| formula | space group | case | measured | method | remark | cell volume per atom [A^3/atom] |
|---|---|---|---|---|---|---|
| CaMg2CdO4 | No. 65 | -3% biaxial strain in the (001) plane | - | r2SCAN+D3(BJ)-ATM | - | 11 |
| WRh7 | Fm-3m | - | - | SCAN | - | 14 |
| ScZn2SbS6 | No. 146 | - | - | MACE-MPA-0 (machine-learned potential) | - | 20 |
| kesterite-type Cu2ZnSnS4 | - | +1.2% biaxial strain in the (001) plane | unstrained Cu2ZnSnS4 (I-4): volume 20.02 Å³/atom (293 K, diffraction) | DFT-r2SCAN | - | 20 |
| Ti2Al3 | No. 12 | - | - | r2SCAN+SOC | - | 16 |
| TiVMo2O6 | R3 | +2.4% biaxial strain in the (0001) plane | - | r2SCAN+D3(BJ)-ATM | doubtful: the cells may be in different spin or electronic states, so their differences needn't come from the stated change | 11 |
| SiC | No. 12 | -3.6% uniaxial strain along [100] | unstrained SiC (R3m): volume 10.35 Å³/atom (diffraction) | DFT-r2SCAN | - | 11 |
| YGe2 | Fddd | - | - | DFT-HSE06 | - | 22 |
| AlB2-type TiB2 | No. 191 | - | volume 8.55 Å³/atom (diffraction) | optB86b-vdW | - | 9 |
| Pt2AgZn | No. 123 | at 6 GPa | - | HISS | - | 15 |
| HfPt2Au | I4/mmm | -0.5% biaxial strain in the (001) plane | - | DFT-r2SCAN | - | 17 |
| BaSbAsO6 | No. 149 | at 16 GPa | - | TPSS | - | 13 |
| BeZn2STe2 | No. 44 | - | - | PET-MAD-S 1.6 (machine-learned potential) | - | 23 |
| Mg5S2Te3 | No. 119 | - | - | DFT-r2SCAN | - | 29 |
| TaNbCo3Cu | No. 160 | -1.5% biaxial strain in the (0001) plane | - | PET-OMat-S (machine-learned potential) | - | 13 |
| Sc2SnTe | No. 160 | - | - | MS0 | - | 26 |
| LaRhAl4Si2 | No. 123 | - | - | SG4 | - | 18 |
| B-type Sc2O3 | - | - | Sc2O3 (Ia-3): volume 11.96 Å³/atom (diffraction) | HSE12s | - | 11 |
| Sr2GaNbO6 | No. 87 | - | - | SCAN | - | 12 |
| CaNiAg | No. 74 | - | - | DFT-r2SCAN | - | 18 |
| HgCdS2 | No. 156 | - | - | DFT (LDA) | - | 24 |
| zinc blende CdTe | - | +1% biaxial strain in the (110) plane | unstrained CdTe (F-43m): volume 34.01 Å³/atom (diffraction) | bond-order (force field) | - | 34 |
| PbBi2ZrO6 | No. 146 | - | - | MACE-MPA-0 (machine-learned potential) | - | 17 |
| VIr2Zn | No. 123 | at 4 GPa | - | DFT-r2SCAN | - | 13 |
| Sc3AsS2 | No. 12 | - | - | BEEF-vdW | - | 19 |
| TaVCu6Zn4 | No. 139 | at 5 GPa | - | SOGGA | - | 12 |
| Zr5Nb3Pd2 | No. 38 | - | - | vdW-DF3-opt2 | - | 19 |
| tetragonal PbTiO3 | No. 99 | +4.5% biaxial strain in the (110) plane | unstrained PbTiO3 (P4mm): volume 12.63 Å³/atom (diffraction) | r2SCANh | - | 14 |
| PbMgSnSe3 | No. 44 | - | - | DFT-r2SCAN | - | 26 |
| CsO | No. 64 | +0.75% uniaxial strain along [010] | unstrained CsO (Immm): volume 26.11 Å³/atom (diffraction) | DFT (LDA) | - | 24 |
| TaIrAl | P-62m | - | - | SevenNet-0 (machine-learned potential) | - | 16 |
| SrBrCl | No. 216 | - | - | PET-OMAD-S (machine-learned potential) | - | 30 |